Calculations on orthorhombic VCu2RbS4 (#40) with r2SCAN yield an a-axis lattice constant of 7.409 Å, a lattice constant b of 18.427 Å and a c of 5.393 Å. Experiment gives it a = 7.382, b = 18.187, c = 5.413 Å (293 K, diffraction, on the paper's own axes).
Calculations on B2 OsTi (#221) with rev-vdW-DF2 yield an E_form of -0.72 eV per atom.